Calculated properties

When InSbSe4 [P-1] is calculated with DFT (PBEsol), the volume is 25 Å³/atom.
When the hafnium tantalum germanide HfTaGe [I4/mmm] is calculated with PET-OMat-S (machine-learned potential), the volume is 18 Å³/atom.
We ran r2SCAN meta-GGA on intermetallic Fe2Al3Ga [C2] and found that its volume is 13 Å³/atom.
When rock-salt LaS is calculated with DFT (PBEsol), the volume is 24 Å³/atom. Measurements on it find a volume of 24.24 Å³/atom (diffraction).
We ran DFT-LDA on intermetallic Hf2RuIr [Fm-3m] and found that its volume is 16 Å³/atom.
We ran DFT (PBEsol) on the iron chromium oxide Fe2Cr3O12 [P21/c] (remark: not the ground state) and found that its volume is 15 Å³/atom.
We ran PET-OMat-S (machine-learned potential) on intermetallic Au8In [I4/mmm] and found that its volume is 18 Å³/atom.
When MgAg2GeSe4 [C2] is calculated with DFT (PBEsol), the volume is 25 Å³/atom.